Formula  Space group  System  Theory  Remark  Result  expt.
In2Al4As5Sb  P3m1  -  MACE-MPA-0+D3(BJ) (machine-learned potential)  -  formation energy -0.26 eV atom⁻¹  -
Ca3P2  #194  -  r2SCAN  -  computed energy gap 1.91 eV  -
NbPt5Zn2  #139  -  PBEsol  -  mean density of states in a window of roughly ±0.2 eV centred on EF 0.412 states/eV per atom  -
C6H4S4  #14  under an applied pressure of 4.5 GPa  HSE06+D3(BJ)  -  computed energy gap 1.67 eV  -
ordered Sn0.5Si2.5C  #25  -  PBEsol  -  mean density of states in a window of roughly ±0.2 eV centred on EF 0.283 states/eV per atom  -
V2CTe  #194  -  r2SCAN  -  mean density of states in a window of roughly ±0.2 eV centred on EF 0.881 states/eV per atom; arithmetic mean of the Voigt and Reuss shear moduli 56.82 GPa; VRH Young's modulus 151.5 GPa; elastic stiffness c11 241.9 GPa; elastic stiffness c12 110.8 GPa; elastic stiffness c13 102.2 GPa  -
VRh  #51  keeping the NbRh lattice  HSE06  -  net magnetic moment μ 1.06 Bohr magnetons per atom  -
Cr2Mn  C2/m  +1.5% biaxial strain in the (010) plane  r2SCAN  -  maximum first-shell Cr–neighbour separation r_max 2.453 angstrom; εzz (z normal to the (010) plane) -0.962 %  -
Ba2Ni3O8  #12  -  B3PW91  -  computed min. direct gap 2.668 eV  -
SrFe2O4  #74  -  r2SCAN  -  net magnetic moment μ 0.00 Bohr magnetons per atom  -
NbRuCoAl  Pmmm  -  PBEsol  -  formation energy -0.41 eV atom⁻¹  -
Yb2Eu2Bi2O  #139  -  PBEsol  4f levels left out  computed energy gap 0.00 eV  -
Ta4BC  #127  -  PET-OMat-S (machine-learned potential)  -  softest optical mode frequency at q = 0 (negative if unstable) 74.74 1/cm  -
MnAg5Al  #123  -  PBEsol  -  compression modulus 101 GPa  -
Sc3FeGa3Ge2  #189  under biaxial strain of +2% in the (10-10) plane  SevenNet-l3i5 (machine-learned potential)  -  E_strain 5.639 meV per atom; mean in-plane stress σ∥ (positive = tensile) 2.599 GPa  -
Al4ZrGeS10  #38  under biaxial strain of -1% in the (100) plane  MN12-SX  -  computed energy gap 1.22 eV  -
MnNi7  #187  -  HSE06  -  computed energy gap 0.00 eV  -
ordered In0.75Ga0.25Te  -  2D form, uniaxial ε = +0.75% along the shortest lattice translation  r2SCAN  doubtful  ionization potential 5.62 eV  -
SrPtH4  #71  -  r2SCAN-L  -  formation energy -0.60 eV atom⁻¹  -
Ti7Sn  I4/mmm  -  PBEsol  -  volume 17.1 Å³ per atom  -
Li3N  P6/mmm  -  GW (G0W0 from PBE)  -  computed energy gap 1.75 eV  band gap = 2.2 eV (300 K)
MgAuSb  #216  under biaxial strain of +1% in the (001) plane  PBEsol  -  softest optical mode frequency at q = 0 (negative if unstable) 121.0 1/cm  -
C3H3BrN2O3  P21/m  -  MS0  doubtful: it includes the strain energy of another functional's geometry  formation energy -0.10 eV atom⁻¹  -
Pt5Cu3  #65  -  GAM  -  formation energy -0.10 eV atom⁻¹  -
PdAgZnAl  P42/mmc  -  r2SCAN  doubtful  mean density of states in a window of roughly ±0.4 eV centred on EF 0.235 states/eV per atom; energy relative to the F-43m ordering 1.788 meV per atom  -
L10 NbIr  -  -  WC  -  mean density of states in a window of roughly ±0.2 eV centred on EF 0.804 states/eV per atom; average vF 6.279 10⁵ m/s  -
In3BNAs3  Cm  -  PET-MAD-S 1.6 (machine-learned potential)  -  compression modulus 68 GPa  -
InSbSe2  #12  -  r2SCAN  -  average of the 4 shortest interatomic distances from the Sb site 2.964 angstrom  -
CO2  #60  under an applied pressure of 8 GPa  rVV10  -  volume 10.5 Å³ per atom  CO2 (Pa-3) at ambient pressure: volume = 14.82 Å³/atom (150 K, diffraction)
Ac2HfN2S2  #139  uniaxial [001] strain of -1.5%  PBEsol  -  volume 19.3 Å³ per atom  -
K2AgAuSe2  #12  -  r2SCAN  -  average of the 2 shortest interatomic distances from the Se site 2.464 angstrom  -
VWZn  #156  +2% (11-20) biaxial strain, out-of-plane dimension fixed  r2SCAN  -  mean density of states in a window of roughly ±0.2 eV centred on EF 0.786 states/eV per atom; average vF 2.841 10⁵ m/s; E_strain 16.66 meV per atom; mean in-plane stress σ∥ (positive = tensile) 8.709 GPa  -